First-principles data

| Formula | Space group | Functional | Result | experiment |
|---|---|---|---|---|
| tantalum trichloride (TaCl3) | C2/m | vdW-DF2 | formation enthalpy -1.43 eV atom⁻¹ | TaCl3 (phase not stated): formation enthalpy -130.5 kcal/mol, or -1.415 eV/atom (298 K) |
| calcite-type iron carbonate | - | HSEsol | calculated smallest direct band-gap energy E_g,dir 3.51 eV | - |
| LuCo3B2 | P6/mmm | vdW-DF-cx | formation enthalpy -0.58 eV atom⁻¹ | - |
| fluorite-type AuGa2 | - | vdW-DF3-opt2 | volume per atom 19.6 Å3/atom | volume 18.57 Å³/atom (diffraction) |